1. TiPS$_4$, two-dimensional crystal: GGA-PBEsol magnetic moment 0.07 μB per atom
2. Sc2GeSiO7 (Cm): GGA-PBEsol volume 11.9 Å³ per atom
3. trigonal CdZnSeTe (#156): SevenNet-l3i5 (machine-learned potential) volume 29.8 Å³ per atom
4. CsCl-type CoSi (Pm-3m): LDA density of states within about 0.2 eV of the Fermi level 0.972 states/eV per atom, mean Fermi velocity 2.724 10⁵ m/s, spin polarisation near the Fermi level -28.20 %, largest spin moment on one atom 0.202 μB
5. monoclinic Ge$_2$STe (#6), (001) plane strained biaxially by +2%, remaining dimensions unchanged: MACE-MPA-0 (machine-learned potential) energy relative to the unstrained cell 5.231 meV/atom, mean in-plane stress, positive in tension 1.504 GPa
6. GeBi2Se2Te2, sheet: HSE06@PBE calculated smallest direct gap 1.414 eV
7. orthorhombic Au$_2$Ga$_2$SeTe$_3$ (#42): PET-OMat-S (machine-learned potential) (remark: without LO-TO splitting) highest zone-center phonon 269 cm⁻¹
8. monoclinic Sn$_3$GeO$_4$ (#4), (010) biaxial strain, ε = -3%: LDA volume 16.0 Å³ per atom
9. monoclinic Mo$_4$Se$_5$Te$_3$ (#8): PBE+D3(BJ) volume 21.5 Å³ per atom
10. 4H-Ge: PW91 lowest optical phonon at the zone centre (negative if imaginary) 46.66 cm⁻¹
11. La2ScAlO6 (P4/mmm): GGA-PBE (remark: doubtful: it includes the strain energy of another functional's geometry) formation energy -3.25 eV per atom
12. SnNbSe2Te2 (P3m1): rev-vdW-DF2 density of states within about 0.2 eV of the Fermi level 0.815 states/eV per atom
13. hexagonal TaWS$_4$ (#187), (0001) plane strained biaxially by +3%, remaining dimensions unchanged: r2SCAN+D3(BJ) density of states within about 0.2 eV of the Fermi level 0.417 states/eV per atom, energy relative to the unstrained cell 29.19 meV/atom, mean in-plane stress, positive in tension 7.929 GPa
14. tetragonal Sr$_2$ZrSnO$_6$ (#83), (110) plane strained biaxially by +1%, remaining dimensions unchanged: GGA-PBEsol electron effective mass 0.44 electron masses
15. HfRu2TiO8 (P4mm): SevenNet-l3i5 (machine-learned potential) (remark: without LO-TO splitting) highest zone-center phonon 681 cm⁻¹
16. In3TeSeS (Cm), +2% (100) biaxial strain, out-of-plane dimension fixed: PBE+D3(BJ) mean distance to the nearest neighbour 2.656 Å, shortest distance from S to its first shell of neighbours 2.549 Å, longest distance from S to its first shell of neighbours 2.602 Å
17. CrB-type ZrNi: EAM (force field) (remark: doubtful: it relaxed to a cell whose proportions differ from the given one's by over 8%) volume 15.8 Å³ per atom; vs experiment: volume 16.65 Å³/atom (diffraction)
18. MoPtS4 (P-6m2), -1.6% uniaxial strain along [11-20]: GGA-PBE calculated band gap 0.00 eV
19. trigonal WMoS$_3$Se (#156), +3% strain along [1-100], no Poisson relaxation: GFN1-xTB (tight binding) hole mass (harmonic mean over directions) 0.768 m_e, energy relative to the unstrained cell 7.972 meV/atom, uniaxial stress, positive in tension 4.628 GPa
20. rhombohedral AuCu$_4$ (#166): SCAN calculated band gap 0.00 eV
21. monoclinic BaPbSn$_2$S$_4$ (#12), (010) biaxial strain, ε = +0.5%: GGA-PBEsol longest distance from Pb to its first shell of neighbours 2.979 Å, strain normal to the (010) plane -0.373 %
22. monoclinic HfTiNi$_2$Si$_4$ (#6), +2% [100] uniaxial strain: GGA-PBE calculated band gap 0.00 eV
23. Mo$_2$S$_3$Se, two-dimensional crystal, uniaxial ε = +1.5% along the shortest lattice translation: GGA-PBE calculated smallest direct gap 1.551 eV
24. orthorhombic VOCl (#59), (001) biaxial strain, ε = +2.25%: r2SCAN+D3(BJ) (remark: without LO-TO splitting) highest zone-center phonon 530 cm⁻¹
25. rhombohedral Sb$_2$Se$_2$Te (#160), (0001) plane strained biaxially by +3%, remaining dimensions unchanged: PBE+D3(BJ) (remark: without LO-TO splitting) highest zone-center phonon 179 cm⁻¹
26. tetragonal SrCaZr$_2$O$_6$ (#123): MACE-MPA-0 (machine-learned potential) (remark: without LO-TO splitting) highest zone-center phonon 798 cm⁻¹
27. MnNiCo2 (P4mm): MEAM (force field) lowest optical phonon at the zone centre (negative if imaginary) 73.93 cm⁻¹
28. β-Sn$_3$N$_4$ (#176), -0.75% [0001] uniaxial strain: SevenNet-l3i5+D3(BJ) (machine-learned potential) volume 17.0 Å³ per atom
29. monoclinic RbAu$_3$S$_2$ (#12), -2.25% strain along [010], no Poisson relaxation: GGA-PBE electron effective mass 0.40 electron masses
30. wurtzite ZnS (#186): LDA shear modulus (Hill average) 34.45 GPa, Young's modulus (Hill average) 90.64 GPa, elastic constant C11 129.4 GPa, elastic constant C12 62.05 GPa, elastic constant C13 50.23 GPa; vs experiment: shear modulus 33.3 GPa (single crystal), Young's modulus 87.3 GPa (single crystal), C11 124 GPa (single crystal, ultrasonic), C12 66.3 GPa, C13 50.9 GPa
31. orthorhombic ZrTiO$_4$ (#26): SevenNet-0 (machine-learned potential) formation energy -3.13 eV per atom; vs experiment: ZrTiO4 (alloy, Pbcn): formation enthalpy -2024 kJ/mol (298 K, oxide-melt solution calorimetry)
32. rhombohedral PbHgF$_3$ (#161): r²SCAN calculated band gap 0.00 eV